DFT results

When Cu4SnSb [R-3m, no. 166] is calculated with DFT-PBEsol, the volume is 16 Å³ per atom. When PtTeF2 [P21/m, no. 11] is calculated with r2SCAN+rVV10+SOC, the volume is 17 Å³ per atom. When MgTaPt2 [P4/mmm] is calculated with DFT (r2SCAN), the volume is 16 Å³ per atom. When ε1-Cu3Ge [Pmmn] (+1.5% biaxial strain in the (001) plane) is calculated with DFT (r2SCAN), the volume is 13 Å³ per atom. When NaLaRuH6 [F-43m, no. 216] is calculated with DFT-PBEsol, the volume is 10 Å³ per atom. When Na2ThSb2 [P-3m1] is calculated with PET-OMat-S (machine-learned potential), the volume is 32 Å³ per atom. We ran DFT (r2SCAN) on BaLa2Hg3 [P4/mmm, no. 123] and found that its volume is 32 Å³ per atom. We ran rSCAN on WPt [P4/nmm, no. 129] and found that its volume is 16 Å³ per atom. When MgSc2B6 [P6/mmm, no. 191] is calculated with MS-B86bl, the volume is 10 Å³ per atom. We ran optB86b-vdW on LaCoNiAs2 [I-4m2, no. 119] (-3% [001] uniaxial strain) and found that its volume is 17 Å³ per atom. When MoAu [Pmmn, no. 59] is calculated with DFT (LDA), the volume is 16 Å³ per atom. We ran DFT-PBEsol on antiperovskite Mn3SnN and found that its volume is 11 Å³ per atom. We ran hybrid DFT (HSE06) on Cs2LiSbCl6 [Fm-3m] and found that its volume is 30 Å³ per atom. In the lab, unstrained CdSe (P63mc) shows a volume of 28.05 Å³/atom (diffraction). When wurtzite CdSe [P63mc] (+1% biaxial strain in the (10-10) plane) is calculated with DFT-PBEsol, the volume is 28 Å³ per atom. We ran DFT-PBEsol on Sc2SiAl [Pmma, no. 51] and found that its volume is 18 Å³ per atom. When Ga2AlAs3 [P3m1, no. 156] is calculated with GFN1-xTB (tight binding), the volume is 23 Å³ per atom. We ran WC on LiLaSTe [P3m1] and found that its volume is 29 Å³ per atom. When YRh2GaBC [Fmm2, no. 42] is calculated with DFT (r2SCAN), the volume is 15 Å³ per atom. When Cd2Hg4STe5 [P3m1] is calculated with Stillinger-Weber (force field), the volume is 32 Å³ per atom. We ran hybrid DFT (HSE06) on SbTe5 [P2/m, no. 10] ((001) in-plane biaxial strain of +1%) and found that its volume is 33 Å³ per atom. When Pb2SnZnSe4 [Pm, no. 6] is calculated with DFT-PBEsol, the volume is 30 Å³ per atom. We ran DFT-PBEsol on PdAlTe4 [P-1, no. 2] and found that its volume is 25 Å³ per atom. We ran DFT (r2SCAN) on Ag2InGaTe4 [I-4] (at 4 GPa) and found that its volume is 30 Å³ per atom. In experiments on FePt3 (Pm-3m), the volume is 14.42 Å³/atom (diffraction). When L12 FePt3 is calculated with EAM (force field) (remark: not the ground state), the volume is 14 Å³ per atom. We ran BEEF-vdW on TiSnTaSe6 [P3m1, no. 156] ((10-10) in-plane biaxial strain of -1%) and found that its volume is 25 Å³ per atom. We ran DFT-PBEsol on VAl [Cmmm, no. 65] and found that its volume is 14 Å³ per atom. When ordered Ga0.4Al0.6As [Imm2, no. 44] is calculated with DFT (r2SCAN), the volume is 23 Å³ per atom. When HfAgZn2 [Fm-3m, no. 225] is calculated with mBEEF, the volume is 16 Å³ per atom. We ran DFT (LDA) on Zr2CSi [Pmn21, no. 31] and found that its volume is 15 Å³ per atom. We ran r2SCAN+D4 on SrCdO2 [Pnma, no. 62] and found that its volume is 15 Å³ per atom. When Rb3HCl2 [P-3m1, no. 164] is calculated with r2SCAN+rVV10, the volume is 32 Å³ per atom. We ran DFT (r2SCAN) on CaZnGa3 [I-4m2, no. 119] and found that its volume is 19 Å³ per atom.